NiAs-type PtSn (space group P63/mmc) by HSE06 -> V/N 20.2 Å3/atom; vs measured: volume = 19.78 Å³/atom (diffraction)
Sr2PtZnN (space group P4/mmm) by HSE06 -> V/N 22.7 Å3/atom
Ag2PbS2Te (space group Imm2) by r2SCAN -> V/N 28.1 Å3/atom
Mg2GeO4 (magnesium orthogermanate) (space group Fd-3m), at 9 GPa by WC -> V/N 9.7 Å3/atom; vs measured: Mg2GeO4 (Fd-3m) at ambient pressure: volume = 10.01 Å³/atom (diffraction)
SrZn2F6 (space group P-31m), +2% uniaxial strain along [1-100] by r2SCAN -> V/N 14.2 Å3/atom
In5AsSb4 (space group Imm2) by r2SCAN -> V/N 33.8 Å3/atom
HgZn7S4Se4 (space group P3m1) by PBEsol -> V/N 21.4 Å3/atom
Nb2InB2 (space group Cmmm) by HSE06 -> V/N 13.7 Å3/atom
Cd4HgSeTe4 (space group Imm2) by PBEsol -> V/N 33.0 Å3/atom
Ti3Mo2Pt (space group P4/mmm) by EAM (force field) -> V/N 16.4 Å3/atom
YAl3O6 (space group R3) by r2SCAN+D3(BJ) -> V/N 9.5 Å3/atom
KCs2P (space group Fm-3m) by PET-OMat-S+D3(BJ) (machine-learned potential) -> V/N 37.6 Å3/atom
Sc2AlSiGe (space group Imm2) by HSE06 -> V/N 18.0 Å3/atom
YMn2Si2 (space group I4/mmm) by HSE06 (remark: doubtful) -> V/N 17.9 Å3/atom
WRuIrCu (space group Pmmm) by HSE06 -> V/N 13.7 Å3/atom
Ga4GeO4 (space group I-4) by SevenNet-l3i5 (machine-learned potential) -> V/N 16.7 Å3/atom